Computed values

Fe1 Ge1 O6 Pb1 Ta1 (F4̄3m) | RPBE (remark: doubtful: it includes the strain energy of another functional's geometry) | ΔE_mix vs. Fm3̄m FePb₂TaO₆ and Fm3̄m FeGe₂TaO₆ 35.79 meV/atom
(110) Pt1 Si1 Zr1 surface (F4̄3m), 10.7 Å thick film | rev-vdW-DF2 (remark: doubtful: the gap is so narrow that the bands may be crossed or inverted) | computed Eg (direct) 0.199 eV
beta-Si₃N₄, In(Si), substituted fraction x = 1/12 | PBE+D3 (remark: doubtful: it includes the strain energy of another functional's geometry) | substitution energy 5.75 eV
2H-MoS₂ (P6₃/mmc), As(S), doped at 1 in 16, biaxially strained by +3.6% in the (0001) plane | PBE+D3(BJ) | substitution energy 1.72 eV
(112̄0) ordered ZnS₀.₂₅Se₀.₅Te₀.₂₅ surface (P3m1), 10.0 Å thick film | DFT-PBEsol | VBM depth below vacuum 5.37 eV
Hf1 Se1 Si1 (P4/nmm), V(Si)⁰, 24 atoms per supercell, pure elements as reference | DFT (r2SCAN) (remark: doubtful: it includes the strain energy of another functional's geometry) | energy of formation 2.38 eV
O3 S3 W2 (Fmmm) | WC | near-Fermi-level density of states (DOS, window half-width ≈ 0.4 eV) 0.315 states/eV per atom
ordered HfSi₀.₅Ge₀.₅O₄ (P4̄m2) | DFT (r2SCAN) (remark: doubtful: it includes the strain energy of another functional's geometry) | ΔE_mix vs. F4̄3m HfSiO₄ and F4̄3m HfGeO₄ 2.881 meV/atom
CoAl4 (I4/m), (001) surface, 7.5 Å film | DFT-PBEsol | specific surface energy 1.14 J m-2
C1 Ge2 Si1 (P3m1), Al(Si), substituted fraction x = 1/9 | DFT-PBEsol | lattice constant a 3.525 Å | length of lattice vector c 6.055 Å | average nearest-neighbor distance at the doped site 1.956 Å | relative variation of the volume per atom -0.110 %
(110) P1 Ta1 surface (I4₁md), 8.2 Å thick film | DFT (r2SCAN) (remark: doubtful) | workfunction 3.98 eV
Ga3AsSb2 (I-4m2) | DFT (LDA) | cell volume per atom 25.8 Å³/atom
LaYAl2O6 (R32) | revPBE | cell volume per atom 11.0 Å³/atom
(100) C1 Li2 N2 surface (I4/mmm), 3.7 Å thick film | DFT-PBE | E_vac − E_CBM 1.42 eV
Ba1 Cl2 (P6̄2m) | DFT-PBEsol | lattice constant a 7.978 Å | length of lattice vector c 4.582 Å | crystal density 4.107 g cm⁻³ | average nearest-neighbour interatomic distance 3.108 Å | minimum distance between any two atoms 3.014 Å [experiment: a = 8.113, c = 4.675 Å (hexagonal); Ba1 Cl2 (Pnma): density 3.9 g/cm³ (298 K)]
(010) ordered Hg₀.₇₅Zn₀.₂₅Se₀.₅Te₀.₅ surface (Cm), 6.6 Å thick film | WC | VBM depth below vacuum 5.09 eV
ordered In₀.₅Ga₀.₅As₀.₇₅Sb₀.₂₅ (R3m), Fe(Ga) (site 2 of 2), substituted fraction x = 1/8 | DFT-PBEsol (remark: doubtful) | length of lattice vector c 41.90 Å
V1 W1 (Cmmm), Ti(V), x_Ti = 25% | DFT (r2SCAN) | near-Fermi-level density of states (DOS, window half-width ≈ 0.4 eV) 1.015 states/eV per atom
Al2 As2 Ga1 P1 (Pm) | r2SCAN+D3(BJ) | computed max. energy gap near EF 1.789 eV | computed E_LUMO − E_HOMO 1.789 eV
cubic CsCdBr₃ | DFT-PBEsol | cell volume per atom 33.0 Å³/atom [experiment: volume 30.28 Å³/atom (diffraction)]
Au (Fm-3m) | DFT-PBEsol | cell volume per atom 17.0 Å³/atom [experiment: volume 16.96 Å³/atom (diffraction)]
(110) Pt1 S2 surface (Pa3̄), 10.3 Å thick film | DFT-PBEsol | near-Fermi-level density of states (DOS, window half-width ≈ 0.2 eV) 0.572 states/eV per atom
ordered In₀.₅Ga₀.₅Se, V(Se)⁰ (next to 3 Ga) in a sheet, biaxial strain ε∥ = +2%, cell size 36 atoms, pure-element references | DFT-PBEsol | energy of formation 3.14 eV
Hf2 S5 Se1 Zr1, V(S)⁰ (site 1 of 3) in a sheet, 36 atoms per supercell, pure elements as reference | DFT-PBEsol | energy of formation 3.18 eV